chalcopyrite cadmium germanium arsenide by SCAN -> volume 25 Å³/atom
ErPt3 (space group Pm-3m) by SCAN -> a 4.027 angstrom [expt.: a = 4.05 Å (ordered Cu3Au type)]
omeiite (OsAs2) by vdW-DF-cx -> a 5.433 angstrom, unit cell dimension b 6.204 angstrom, unit-cell edge length c 3.017 angstrom [expt.: a = 5.412, b = 6.19, c = 3.013 Å (diffraction, on the paper's own axes)]
AlV4S8 (space group F-43m) by B3LYP -> volume 19 Å³/atom
chalcopyrite-type zinc tin phosphide by HSEsol -> volume 22 Å³/atom
Bi4Ge3O12 (space group I-43d) by optB86b-vdW -> C33 120 GPa, C44 41.0 GPa, C66 41.0 GPa [expt.: C44 43.6 GPa (single crystal, 298 K)]
potassium lead chloride (KPb2Cl5) (space group P21/c) by r²SCANh (remark: it relaxed far from the starting structure) -> calculated bandgap energy 4.7 eV [expt.: band gap 4.79 eV (monoclinic)]
K3Nb2AsSe11 (space group Cc), on the r2SCAN+rVV10 structure by LC-ωPBE -> calculated bandgap energy 6.5 eV
L12 NbRh3 by optB86b-vdW -> volume 14 Å³/atom [expt.: volume 14.43 Å³/atom (diffraction)]
yttrium gallium garnet (Y3Ga5O12) by hybrid DFT (HSE06) -> static dielectric constant κ 13 [expt.: static permittivity 11.56 (ceramic, microwave frequency)]
Na2ZnSn2S6 (space group Fdd2), structure from r2SCAN with the rVV10 vdW correction by B3LYP -> calculated bandgap energy 3.1 eV [expt.: band gap 2.71 eV (orthorhombic)]
rhombohedral boron carbide by DFT-PBEsol -> formation energy 0.0 eV/atom [expt.: formation enthalpy -71.58 kJ/mol, or -0.1484 eV/atom (298 K)]